Tb3Mn2C6 (P63/m): calculated and measured properties

Lattice constant c
- calculated, DFT (PBE): 4.994 Å
- experiment: 5.005 Å (single crystal, single-crystal X-ray diffraction)

Lattice constant a
- calculated, DFT (PBE): 8.116 Å
- experiment: 8.105 Å (single crystal, single-crystal X-ray diffraction)